Computed values

r2SCAN+D3(BJ) predicts that NbMo3S8 (Cm) has a formation energy of -1.12 eV per atom.
r²SCAN gives a (001) slab of LaRhSn2 (No. 63) (6.9 Å film) a density of states within about 0.2 eV of the Fermi level of 0.693 states/eV per atom.
HSE12s gives a sheet of 16H polytype of CdI2 (P63mc) (3 layers) a calculated smallest direct gap of 3.564 eV. Experiment gives CdI2 (4-layer polytype, P-3m1) a smallest direct gap of 3.6 eV (film, 150 nm, 295 K, optical absorption).
GGA-PBEsol gives Mg4CdHg5S2Se8 (Pm) a volume of 27.0 Å³ per atom.
r²SCAN predicts that Ca4AuZn (No. 123) has a density of states within about 0.2 eV of the Fermi level of 0.754 states/eV per atom.
GGA-PBEsol gives a neutral O-site vacancy (site 1 of 2) in CuAsO4 (No. 15) (36-atom cell, from the pure elements) a formation energy of 1.88 eV.
r²SCAN predicts that Nb3WMo2 (Cmmm) has a lattice constant a of 4.543 Å, a lattice constant b of 13.73 Å, a lattice constant c of 3.215 Å, a density of 10.84 g/cm³, a mean distance to the nearest neighbour of 2.777 Å and a shortest distance between two atoms of 2.771 Å.
r2SCAN+SOC predicts that a neutral La-site vacancy (site 4 of 4) in MgLa9Sn2 (No. 123) (24-atom cell) has a density of states within about 0.4 eV of the Fermi level of 1.230 states/eV per atom.
r²SCAN gives an Y-for-La substitution in La2Rh2In (No. 127) (1 in 12) a lattice constant a of 7.683 Å, a lattice constant c of 3.933 Å, a mean distance from the doped site to its 6 nearest neighbours of 2.978 Å and a change in volume per atom of -0.829 %.
LDA gives VB2F8 (C2/m) (remark: doubtful: it includes the strain energy of another functional's geometry) a formation energy of -2.84 eV per atom.
MACE-MPA-0 (machine-learned potential) predicts that a neutral Ge-site vacancy (site 5 of 9) in ordered Sn0.0625Ge0.5625Si0.375 (No. 160) (48-atom cell, from the pure elements) has a formation energy of 2.10 eV.
r²SCAN gives Ta substituting for Si (site 3 of 4) in HfSi2C3 (P3m1) (1 in 16) a lattice constant a of 3.246 Å, a lattice constant c of 16.16 Å, a mean distance from the doped site to its 4 nearest neighbours of 2.057 Å and a change in volume per atom of 1.317 %.
r²SCAN predicts that Zn substituting for Co in Fe2CoPd9 (P4/mmm) (1 in 4) has a substitution energy of -1.52 eV.
GGA-PBEsol predicts that a (11-20) slab of SrMgAg2Ga2 (No. 164) (9.0 Å film) has a surface energy of 0.92 J/m².
r²SCAN gives Ba8Au2P (No. 12) a formation energy of -0.54 eV per atom.
r²SCAN predicts that a neutral Zn-on-Hg antisite in ordered Hg0.5Zn0.5S (No. 160) (28-atom cell) has a calculated widest gap near the Fermi level of 0.939 eV and a calculated gap between filled and empty levels of 0.939 eV.
GGA-PBEsol predicts that Ni2CuAl (No. 47) (remark: without LO-TO splitting) has a highest zone-center phonon frequency of 335 cm⁻¹.
HSE predicts that a (001) slab of B1 SrS (12.0 Å film) has a calculated smallest direct gap of 3.546 eV. As measured, bulk SrS (NaCl type, Fm-3m) has a smallest direct gap of 4.83 eV (single crystal, 2 K, direct gap at X point).
HSE predicts that ordered Mo0.25W0.75O3 (No. 8) has a calculated band gap of 2.53 eV.
HSEsol gives the (100) surface of RhNi3 (I4/mmm) (7.1 Å film) (remark: doubtful) a work function of 4.52 eV.
HSE06+D3 gives a 2D form of SbGaSe2Te (No. 6) (2 layers) a calculated smallest direct gap of 0.902 eV.
EAM (force field) predicts that ZrPd2Cu (No. 139) (remark: doubtful: it relaxed to a cell whose proportions differ from the given one's by over 8%) has a volume of 16.1 Å³ per atom.
PET-MAD-S 1.6 (machine-learned potential) gives a Be-for-Mg substitution (next to 3 Se and 1 Te) in Mg2Cd4Se5Te (No. 156) (1 in 8) a substitution energy of 1.79 eV.
optB88-vdW predicts that ScGaAl2N4 (No. 6) has a formation energy of -1.47 eV per atom.